DFT results

## ZrSiO4 (I41/amd)
BLYP results
heat of formation: -3.2 eV per atom
experiment: formation enthalpy = -2031.2 kJ/mol (α, 298 K)

## NaCl-type YbSe
r2SCANh results
heat of formation: -2.3 eV per atom
experiment: formation enthalpy = -443.9 kJ/mol (298 K, mean of second and third law, EuSe thermal functions used, Knudsen weight loss)

## cubic Laves phase HoRh2
AM05 results
heat of formation: -0.7 eV per atom

## B2 HfCo (Pm-3m)
rev-vdW-DF2 results
heat of formation: -0.4 eV per atom
experiment: formation enthalpy = -85.7 kJ/mol (by direct synthesis calorimetry)